Calculated properties

At the PBEsol level, lithium niobate-type FeO₃Ti ((0001)-plane biaxial strain: +2.25%) shows a lattice parameter along the a axis of 5.151 Å, a c-axis lattice parameter of 13.47 Å, a crystallographic density Dx of 4.882 g cm⁻³, an average nearest-neighbour interatomic distance of 1.935 Å, a shortest Fe–X distance (X in the first shell) of 2.042 Å and a longest Fe bond length in the first coordination shell of 2.142 Å. In the lab, unstrained FeO3Ti (LiNbO3-type, R3c) shows a = 5.124, c = 13.747 Å (hexagonal setting, synchrotron powder XRD). In the lab, unstrained FeO3Ti (wangdaodeite (LiNbO3 type), R3c) shows a density of 4.9 g/cm³.
At the LDA level, MgCdZn2O4 [Amm2] (+0.75% shear strain between [001] and [010]) shows a calculated energy band gap of 0.61 eV.
At the PBEsol level, CdS₃SeZn₃ [R3m] shows a lattice parameter along the a axis of 7.854 Å, a c-axis lattice parameter of 9.572 Å, a crystallographic density Dx of 4.712 g cm⁻³, an average nearest-neighbour interatomic distance of 2.371 Å, a shortest Cd–X distance (X in the first shell) of 2.502 Å and a longest Cd bond length in the first coordination shell of 2.573 Å.
At the PET-OMat-S (machine-learned potential) level, a sheet of CaZnCl4 shows an average in-plane Young's modulus of the sheet of 25.37 N/m.
At the PBE level, Ge₂IrNi₃Si₂ [Pm] ((001)-plane biaxial strain: +3%) shows a longest Si bond length in the first coordination shell of 2.857 Å and a strain perpendicular to the (001) plane of -3.181 %.
At the rVV10 level, 3R-InSe ((0001)-plane biaxial strain: +1%) shows a lowest ω_opt(Γ) (< 0 if imaginary) of 37.51 cm-1.
According to rev-vdW-DF2, MoSe₄V [P-6m2] has a net magnetic moment μ of 0.13 μB/atom.
According to PET-OMAD-S+D3(BJ) (machine-learned potential), Ga2SeS [P3m1] (at 4.5 GPa) has a volume of 19.7 Å3/atom.